IrBa2O4 [I4/mmm, no. 139]
functional: LDA
V/N: 14.5 A^3/atom

Pb2TeS [R-3m, no. 166]
functional: PET-MAD-S 1.6 (machine-learned potential)
V/N: 30.8 A^3/atom

ZnMgO2 [P-4m2, no. 115]
functional: PET-OMat-S (machine-learned potential)
V/N: 12.3 A^3/atom

Al3InAs4 [P-43m, no. 215]
functional: LDA
V/N: 23.5 A^3/atom

WSSe [Imm2, no. 44]
functional: PBE+D3(BJ)
V/N: 18.7 A^3/atom

Ga2S3 [R-3, no. 148]
functional: PBE
V/N: 19.4 A^3/atom
experiment: Ga2S3 (Cc): volume = 21.34 Å³/atom (294 K, diffraction)

NbAs2 [I4/mmm, no. 139]
functional: PBEsol
V/N: 16.3 A^3/atom
experiment: NbAs2 (C2/m): volume = 18.01 Å³/atom (295 K, diffraction)

perovskite KZnF3 [Pm-3m]
functional: PBEsol
V/N: 13.3 A^3/atom
experiment: volume = 13.29 Å³/atom (diffraction)

Zn2CdMgO4 [P3m1, no. 156]
functional: PBE
V/N: 13.4 A^3/atom

AlMoSi [P3212, no. 153]
functional: PBE
V/N: 14.4 A^3/atom

Pd [Fm-3m]
functional: PBE
V/N: 15.4 A^3/atom
experiment: volume = 14.75 Å³/atom (diffraction)

PtNiCo6Si8 [R3, no. 146]
functional: LDA
V/N: 10.9 A^3/atom

stishovite (SiO2)
functional: BKS (force field)
V/N: 7.6 A^3/atom
experiment: volume = 7.75 Å³/atom (diffraction)

Sn2Hf4SiGeO16 [Pmmm, no. 47]
functional: PBE
V/N: 11.8 A^3/atom

BiYNa [I4/mmm, no. 139]
functional: PBEsol
V/N: 31.6 A^3/atom

SnGeO4 [P2]
functional: PBE
V/N: 17.1 A^3/atom